SrMg2InGe [I4mm], neutral strontium vacancy, 25-atom supercell, referenced to the pure elements by r2SCAN+rVV10 -> ΔE_f 3.02 eV
CaScSe2(10-10) surface [R-3m], 3.4 Å thick layer by PBEsol -> D(E) averaged from about 0.2 eV below to about 0.2 eV above E_F 0.843 states/eV per atom
Pt4Ag5(110) surface [I4/mmm], 12.0 Å thick layer by TM -> calculated E_gap 0.00 eV
NbGa [I4_1/amd] by LDA -> D(E) averaged from about 0.2 eV below to about 0.2 eV above E_F 0.295 states/eV per atom
monoclinic zirconia, substitutional ruthenium impurity at the zirconium site, substitution level 1/8 by r2SCAN-L (remark: doubtful: it includes the strain energy of another functional's geometry) -> energy of substitution 8.66 eV
Ta3Mo8(100) surface [C2/m], 11.3 Å thick layer by EAM (force field) -> surface formation energy 2.81 J m⁻²
Nb3Te [Pm-3n], Se substituting for Te, 25% Se by r²SCAN -> D(E) averaged from about 0.4 eV below to about 0.4 eV above E_F 0.523 states/eV per atom
VMoRu(100) surface [P4/nmm], 7.5 Å thick layer by r²SCAN -> average nearest-neighbor distance ⟨d_NN⟩ 2.451 Å, geometric slab thickness excluding atomic radii 5.928 Å, minimum distance between any two atoms 2.276 Å
BaSbO2Cl [Cmcm] by r²SCAN -> V/N 21.1 Å³ per atom [measured: volume = 20.63 Å³/atom (diffraction)]
LuO2 [C2/m], As substituting for O (next to 1 O), 1 in 16 by HSE06 -> calculated largest gap near E_F 2.158 eV, calculated energy separation between the highest filled and lowest empty states 1.304 eV, total spin moment m_s of the cell 1 Bohr magnetons, maximum site-projected spin moment 0.156 Bohr magnetons
Y3Pd2In3 [P31m], neutral yttrium vacancy, periodic cell with 24 atoms by r²SCAN -> D(E) averaged from about 0.4 eV below to about 0.4 eV above E_F 0.572 states/eV per atom
Nb5Se4 [I4/m], substitutional sulfur impurity at the selenium site, substitution level 1/12 by PBEsol -> energy of substitution -0.54 eV
Li2MnBr4 [Cmmm], substitutional zinc impurity at the lithium site, substitution level 1/8 by r²SCAN (remark: doubtful) -> energy of substitution 3.54 eV
C54 titanium disilicide, substitutional ruthenium impurity at the silicon site, substitution level 1/24 by r²SCAN -> D(E) averaged from about 0.4 eV below to about 0.4 eV above E_F 0.396 states/eV per atom
K2MnH6 [Fm-3m], (110) surface, 11.4 Å film by HSE06 -> surface formation energy 0.20 J m⁻²
ordered CdS0.8Se0.2(100) surface [I-4], 18.6 Å thick layer by r2SCAN+rVV10 -> E_vac − E_CBM 5.02 eV
TaNiGa, film with its surfaces parallel to the (110) planes, ~12 Å thick, outermost Ga replaced by Al by HSE06 -> D(E) averaged from about 0.2 eV below to about 0.2 eV above E_F 0.387 states/eV per atom
In7GaSe6S2 [P1], neutral Se vacancy (site 3 of 6), 32-atom cell, from the pure elements by r2SCAN+D3(BJ) -> ΔE_f 2.53 eV
Ca2PdCuAl4 [Amm2], (010) surface, 8.3 Å film by r2SCAN+SOC -> work function φ 3.84 eV
Mo3VS3Se5 [P3m1], As substituting for Se (site 4 of 5), 1 in 15 by PET-OMat-S (machine-learned potential) (remark: doubtful: it includes the strain energy of another functional's geometry) -> energy of substitution 1.19 eV
TiW4 [I4/m] by LDA (remark: doubtful: it includes the strain energy of another functional's geometry) -> formation energy per atom -0.09 eV per atom
Ca2RhIn8 [P4/mmm], neutral Ca vacancy, 33-atom cell by N12 -> D(E) averaged from about 0.4 eV below to about 0.4 eV above E_F 0.432 states/eV per atom
Ti2RhSi2 [P4/mbm], (100) surface, 6.1 Å film by HSE06 (remark: doubtful: it includes the strain energy of another functional's geometry) -> surface formation energy 2.53 J m⁻²
BaSr2TaN3 [Amm2] by GW (G0W0@r2SCAN) -> calculated E_gap 1.74 eV
NbW2Ge2Si4 [Fmm2], substitutional hafnium impurity at the niobium site, substitution level 1/4 by r²SCAN (remark: doubtful) -> energy of substitution 0.26 eV
epsilon-InSe [P-6m2], sheet, 3 layers by r2SCAN+D3(BJ) -> ionisation energy 5.77 eV
Sc6Ge2PTe3(010) surface [C2/m], 11.8 Å thick layer by LDA -> calculated E_gap 0.00 eV
SrZnBiH(11-20) surface [P3m1], 13.5 Å thick layer by BEEF-vdW -> ionisation energy 4.44 eV
Ba8Ca(100) surface [I4/mmm], 12.8 Å thick layer by PET-MAD-S 1.6 (machine-learned potential) -> surface formation energy 0.35 J m⁻²
Hf4CuZn(110) surface [P4/mmm], 6.7 Å thick layer by vdW-DF (remark: doubtful: it includes the strain energy of another functional's geometry) -> surface formation energy 2.00 J m⁻²
ScHf2N3 [P-3m1] by r2SCAN-L (remark: doubtful: it includes the strain energy of another functional's geometry) -> formation energy per atom -2.01 eV per atom
Zn4HfSn3O12 [P-1] by LAK -> conduction-band effective mass 0.26 m₀